Simulation summary

crystal	space group	case	functional	remark	result	experimental value
strontium stannate	Imma, No. 74	W-on-Sn substitution (WSn), substitution level 1/6	B3LYP	-	calculated widest gap near the Fermi level 3.288 eV; calculated gap between filled and empty levels 0.723 eV; net spin moment of the cell 2 μB	undoped SrSnO3 (Pnma): band gap 3.9 eV (powder, 295 K, UV-Vis-NIR reflectance)
barium orthovanadate	R-3m, No. 166	H-on-O substitution (H_O) (5-fold site), substitution level 1/16	DFT-HSE06	-	calculated widest gap near the Fermi level 2.751 eV; calculated gap between filled and empty levels 2.751 eV; net spin moment of the cell 1 μB; largest spin moment on one atom 0.703 μB	undoped Ba3V2O8 (R-3m): band gap 3.8 eV (powder, diffuse reflectance)
TlGeF2Br	P-1	neutral Br vacancy, 30-atom cell	DD-r²SCANH	doubtful	calculated widest gap near the Fermi level 2.300 eV	-
VOF2	Pnn2	Cl substituting for O, 1 in 8	M08-HX	-	calculated widest gap near the Fermi level 6.663 eV; calculated gap between filled and empty levels 6.663 eV; net spin moment of the cell 9 μB; largest spin moment on one atom 1.830 μB	-